Compound  Symmetry  System  Functional  Remark  Result  experiment
perovskite TaKO3  -  -  TASK  -  theoretical largest energy gap near the Fermi level 3.166 eV; theoretical energy separation between the highest filled and lowest empty states 3.166 eV  band gap = 3.6 eV (powder, diffuse reflectance absorption spectroscopy)
Gd2CuS2Te2O14  P-1  -  HSE  doubtful  theoretical largest energy gap near the Fermi level 4.072 eV  -
In5Al3As8  P222  neutral Al-on-In antisite (site 3 of 4), 32-atom cell  evGW0@r2SCAN  -  theoretical largest energy gap near the Fermi level 1.157 eV; theoretical energy separation between the highest filled and lowest empty states 1.157 eV  -
CdAt3  C2  point defect V_At^0 (site 3 of 4), 32 atoms per supercell  HSE  doubtful  theoretical largest energy gap near the Fermi level 0.977 eV  -
Hg3Cd4Se3Te4  Cm  -  HSE  -  theoretical largest energy gap near the Fermi level 0.348 eV; theoretical energy separation between the highest filled and lowest empty states 0.348 eV  -
Cs2MnSe2  Ibam  neutral F interstitial, 30-atom cell  HSE  not the ground state  theoretical largest energy gap near the Fermi level 1.982 eV; theoretical energy separation between the highest filled and lowest empty states 0.697 eV; net μ_spin per cell 29 μB; maximum spin magnetic moment on a single atom 4.474 μB  -
AlLiCs2Cl6  Fm-3m  -  HSE  -  theoretical largest energy gap near the Fermi level 5.377 eV; theoretical energy separation between the highest filled and lowest empty states 5.377 eV  -
CsNaPH  P3m1  Ge substituting for P, 11.1% Ge  HSE03  doubtful  theoretical largest energy gap near the Fermi level 0.567 eV; theoretical energy separation between the highest filled and lowest empty states 0.567 eV  -
RhCdF6  R-3  point defect V_F^0, 32 atoms per supercell  HSE  doubtful  theoretical largest energy gap near the Fermi level 1.508 eV  -
In3GaP2As2  P-4m2  -  r²SCAN  -  theoretical largest energy gap near the Fermi level 0.634 eV; theoretical energy separation between the highest filled and lowest empty states 0.634 eV  -
Al6P3As2Sb  Cm  Be substituting for Al (site 4 of 6), 1 in 36  HSE  -  theoretical largest energy gap near the Fermi level 1.300 eV; theoretical energy separation between the highest filled and lowest empty states 0.000 eV  -
AlGa7P6As2  Cmm2  -  evGW@r2SCAN  -  theoretical largest energy gap near the Fermi level 1.999 eV; theoretical energy separation between the highest filled and lowest empty states 1.999 eV  -
scheelite-type YVO4  I41/a  Bi substituting for Y, 25% Bi  HSE  -  theoretical largest energy gap near the Fermi level 3.953 eV; theoretical energy separation between the highest filled and lowest empty states 3.953 eV  undoped YVO4 (zircon, I41/amd): band gap = 3.8 eV (single crystal, optical absorption and reflectance)
Al4Ga3BN8  Cm  point defect Ga_Al^0 (site 2 of 3), 32 atoms per supercell  HSE  -  theoretical largest energy gap near the Fermi level 4.176 eV; theoretical energy separation between the highest filled and lowest empty states 4.176 eV  -
CrNaRb2F6  Fm-3m  point defect Ba_Rb, 1 out of 6  HLE16  doubtful  theoretical largest energy gap near the Fermi level 2.447 eV  -
Ag3SbSe3  R-3  -  optB86b-vdW  -  theoretical largest energy gap near the Fermi level 0.533 eV; theoretical energy separation between the highest filled and lowest empty states 0.533 eV  -